CaSiP2O8 (C2/c), under uniaxial strain of -3.6% in the [001] direction; AM05; calculated Eg 5.96 eV
trimanganese carbide (Mn3C) (Pnma); MACE-MPA-0 (machine-learned potential); formation energy per atom -0.16 eV/atom [expt.: formation enthalpy = -3.6 kcal/mol (298 K)]
AlCr (Pm-3m); LAK (remark: not the ground state); near-Fermi-level density of states (DOS, window half-width ≈ 0.2 eV) 0.288 states/eV per atom; avg. Fermi velocity vF 4.719 10⁵ m/s; spin polarization P close to the Fermi level -62.11 %; largest atomic spin magnetic moment 2.938 Bohr magnetons
Co3Ti5 (P4/mmm), at a pressure of 3 GPa; DFT-PBEsol; magnetization M 0.05 μ_B/atom
CdZnCu4Si2S4Se4 (P1); DFT-PBEsol; volume 19.7 Å³/atom
Zn2Ca2Sr3Ba5 (I4mm), I4mm ordering, 53% unlike pairs; HSE12s+SOC (remark: doubtful: it includes the strain energy of another functional's geometry); ΔE vs. Imm2 order 11.67 meV atom⁻¹
Co5Ti3 (Cmmm); MACE-MPA-0 (machine-learned potential) (remark: without LO-TO splitting); ω_max(Γ) 296 cm⁻¹
Zr3Fe2Cu (Cmmm), -1% biaxial strain in the (001) plane; DFT (r2SCAN); calculated Eg 0.00 eV
YCu2Sn2 (P4/nmm); HSE12s; calculated Eg 0.00 eV
MnFe4Pt3Pd4 (Pmmm), on the lattice of MnFe4Pt3Ni4; hybrid DFT (HSE06); near-Fermi-level density of states (DOS, window half-width ≈ 0.4 eV) 0.326 states/eV per atom; spin polarization P close to the Fermi level -32.21 %; largest atomic spin magnetic moment 4.203 Bohr magnetons
CsNaInBi (R3m); DFT (r2SCAN); volume 42.1 Å³/atom
hexagonal Al4SiC4; hybrid DFT (HSE06); cell parameter a 3.269 angstrom; c 21.67 angstrom; crystal density 3.047 g cm⁻³; nearest-neighbor distance averaged over all atoms 1.934 angstrom; distance from aluminum to the closest atom in its first coordination shell 1.907 angstrom; largest Al–ligand distance in the first coordination shell 2.173 angstrom [expt.: a = 3.277, c = 21.676 Å (8H, X-ray diffraction), density = 3.03 g/cm³ (hexagonal)]
B2Al2NP3 (P3m1), under uniaxial strain of +0.5% in the [11-20] direction; hybrid DFT (HSE06); calculated direct gap Eg,dir 0.472 eV
MoHf7 (I4/mmm), at the lattice parameters of Ta7Mo; DFT (r2SCAN); nearest-neighbor distance averaged over all atoms 2.812 angstrom; average Hf-site bond length (first coordination sphere) 2.985 angstrom
α-oxygen (C2/m), starting from the C2/c structure; DD-RSH-CAM; magnetization M 1.00 μ_B/atom
AgYSTe (R-3m), at the lattice parameters of YAuSTe; hybrid DFT (HSE06); calculated direct gap Eg,dir 1.700 eV
In2B3N5 (I-4m2), at a pressure of 8 GPa; DFT-PBEsol; volume 8.7 Å³/atom
MoLa6O12 (R-3); hybrid DFT (HSE06); calculated direct gap Eg,dir 3.730 eV
Ga3AlLa4O12 (P-1); B1WC; calculated direct gap Eg,dir 5.741 eV
Sn3SSe3Te2 (P3m1), P3m1 ordering, 0% unlike pairs; r2SCAN+rVV10; near-Fermi-level density of states (DOS, window half-width ≈ 0.4 eV) 0.215 states/eV per atom
CsKPb2As2 (P3m1); DFT (r2SCAN); formation energy per atom -0.48 eV/atom
W3ReS8 (P-6m2), +1.5% biaxial strain in the (0001) plane, other dimensions held; rev-vdW-DF2; near-Fermi-level density of states (DOS, window half-width ≈ 0.4 eV) 0.300 states/eV per atom; total energy per atom referenced to zero strain 4.970 meV atom⁻¹; average in-plane stress (tensile positive) 3.028 GPa
ScInSe3 (P21/m); DFT-PBEsol (remark: doubtful); one-third of the trace of the high-frequency dielectric tensor 10.16; direction-averaged n(0) 3.187
Pd2Se3 (R-3m), at a pressure of 1 GPa; r2SCAN+rVV10; volume 18.7 Å³/atom
Ga4CdP4Se (R3m), at the lattice parameters of CdIn4P4Se; hybrid DFT (HSE06); calculated direct gap Eg,dir 0.733 eV
NbP (Pnma); DFT (LDA); calculated Eg 0.00 eV [expt.: NbP (non-centrosymmetric tetragonal, I41md): band gap = 0 eV (metallic, no gap)]
Sn2La2ZnMg (Immm); DFT-PBEsol; θD from the mean sound velocity 257.8 K
TaNb (Pmm2); PET-OMat-S (machine-learned potential); volume 18.3 Å³/atom
Ag2K2Rb2AsP (P1), P1 ordering, 67% unlike pairs; DFT (r2SCAN); calculated Eg 1.46 eV
NiTa4 (I4/m); SevenNet-0 (machine-learned potential) (remark: doubtful: it relaxed to a cell whose proportions differ from the given one's by over 8%; without LO-TO splitting); ω_max(Γ) 149 cm⁻¹
GaNiMg2O6 (R3), at the lattice parameters of Mg2PtGaO6; SCAN; magnetization M 0.10 μ_B/atom
TiRuSi (Pnma), +2% uniaxial strain along [010], other dimensions held; hybrid DFT (HSE06); total energy per atom referenced to zero strain 5.858 meV atom⁻¹; σ_uniaxial (tensile > 0) 6.496 GPa